DFT results

Crystal, Space group, Case, Method, Remark, Valence band maximum below the vacuum level [eV], experiment
Cs2MoOF5, -, "thin film exposing the (100) face, approximately 10 Å thick, {110} in cubic notation, with chlorine replacing the outermost fluorine", HSE12, -, 7.0, -
KN3, R-3m, "(10-10) surface, 10.7 Å film", PBEsol+D3(BJ), -, 3.9, -
LiSrP, P-6m2, "(11-20) surface, 6.4 Å film", HSE06, -, 3.4, -
ordered HfS0.5Se1.5, P2/m, "2D form, 1-layer slab", rVV10, -, 5.8, -
GaAl3N3As, P3m1, "(11-20) surface, 8.2 Å film", HSE03+SOC, -, 4.4, -
(1 0 1)-oriented Cs2TeI4 surface, I4/mmm, 12.9 Å thin film, TASK, -, 5.1, -
(1 0 0)-oriented RbCl3 surface, P-1, 5.5 Å thin film, EV93, -, 6.7, -
BiBr3 (bismuth tribromide), P21/c, "2D form, thickness of 2 layers", r²SCAN+D3(BJ), -, 7.4, -
(1 0 0)-oriented ordered Sc0.25In0.5Al0.25N surface, I-4, 4.8 Å thin film, PBEsol, -, 4.4, -
SnSe (tin(II) selenide), P21/m, "2D form, 1-layer slab", LDA, "doubtful: the cells may differ in a second way, such as a distortion that only some of them made, so their differences needn't come from the stated change", 4.3, "SnSe (orthorhombic (GeS-type, Pnma)): ionisation energy 4.92 eV ((100) face, XPS secondary cut-off)"
(10-10)-oriented Cd3S2Se surface, P63mc, 10.9 Å thin film, PBEsol, -, 5.7, -
LaTlI, P-3m1, "2D form, 1-layer slab", r²SCAN+D3(BJ), -, 4.1, -
Hf2SnSSe5, Cm, "2D form, 1-layer slab", HSE06+D3, -, 6.5, -
(1 1 0)-oriented BeHgS2 surface, I-42d, 5.8 Å thin film, TASK, -, 6.5, -
Mo3S3SeTe2, Cm, "2D form, thickness of 2 layers", vdW-DF3-opt1, doubtful, 4.3, -
(11-20)-oriented CsHSe surface, R3m, 11.2 Å thin film, LDA, -, 4.2, -